[optB86b-vdW] tetragonal LaCuOSe (lanthanum copper oxyselenide) in P4/nmm, No. 129: lattice constant a = 4.052 Å, lattice constant c = 8.696 Å; vs measured: a = 4.067, c = 8.797 Å (powder, X-ray diffraction)